DFT results

VW (#65) | r2SCAN | density 13.35 g/cm³ | mean distance to the nearest neighbour 2.631 Å | lattice constant a 3.083 Å | lattice constant b 4.443 Å | lattice constant c 4.263 Å | mean distance from the V site to its 8 nearest neighbours 2.667 Å
half-Heusler TaIrGe, (110) plane strained biaxially by +2.4%, remaining dimensions unchanged | HSE06 | calculated band gap 1.59 eV [lab value: unstrained TaIrGe (cubic half-Heusler (LiAlSi-type), F-43m): band gap = 1.64 eV (ceramic, 300 K, UV-vis diffuse reflectance)]
MgGeO3 (P21/m) | SevenNet-0+D3(BJ) (machine-learned potential) | shear modulus (Hill average) 30.51 GPa | Young's modulus (Hill average) 77.97 GPa | Poisson's ratio (Hill average) 0.278
Rb$_{2}$S (#136) | r2SCAN+rVV10 | calculated smallest direct gap 1.392 eV
Ag$_{5}$Sn$_{2}$ (#123) | PBEsol | volume 19.8 Å³/atom
MgCu2Te2 (R-3m) | WC (remark: doubtful: it includes the strain energy of another functional's geometry) | formation energy -0.32 eV/atom
Zr$_{2}$ZnAl (#139) | PBEsol | formation energy -0.37 eV/atom
Ga$_{7}$AlAs$_{7}$P (#160) | r2SCAN | volume 22.4 Å³/atom
TiCo$_{2}$Pt (#123) | PBEsol (remark: doubtful: the cells may be in different spin or electronic states, so their differences needn't come from the stated change) | volume 12.4 Å³/atom
BaSnV$_{2}$O$_{8}$ (#164) | HISS+SOC | calculated band gap 5.88 eV
NiO$_{2}$F$_{2}$ (#2), ε_[010] = -1.2%, uniaxial | r2SCAN+rVV10 (remark: without LO-TO splitting) | highest zone-center phonon 1250 cm-1
Sn$_{2}$Si$_{5}$C (#35) | HSE12s | calculated band gap 0.00 eV
TiAs (P-6m2), -3% biaxial strain in the (0001) plane | MACE-MPA-0 (machine-learned potential) (remark: without LO-TO splitting) | highest zone-center phonon 240 cm-1
SrYIr$_{4}$ (#216), in the CaYIr$_{4}$ lattice | r2SCAN | mean distance to the nearest neighbour 2.815 Å | mean distance from the Sr site to its 16 nearest neighbours 3.158 Å
Mg$_{3}$ZnO$_{4}$ (#215) | SevenNet-0 (machine-learned potential) | volume 12.3 Å³/atom
Al$_{2}$B$_{3}$As$_{3}$Sb$_{2}$ (#44), under 4 GPa pressure | MS1 | density of states within about 0.2 eV of the Fermi level 0.053 states/eV per atom